{"formula": "Mg2Cu", "sg": "P-3m1", "xc": "vdW-DF2", "atomic volume [Å^3/atom]": 19.6, "measured": "Mg2Cu (Fddd): volume = 18.22 Å³/atom (diffraction)"}
{"formula": "CuBi", "sg": "Pmma", "case": "+1% biaxial strain in the (001) plane", "xc": "rev-vdW-DF2", "atomic volume [Å^3/atom]": 22.1}
{"formula": "ZnCd₂S₂Te", "sg": "No. 156", "case": "uniaxial [11̄00] strain of +1.5%", "xc": "Stillinger-Weber (force field)", "atomic volume [Å^3/atom]": 25.9}
{"formula": "Cu3AgPb2Te6", "sg": "P1", "xc": "SevenNet-0 (machine-learned potential)", "atomic volume [Å^3/atom]": 32.1}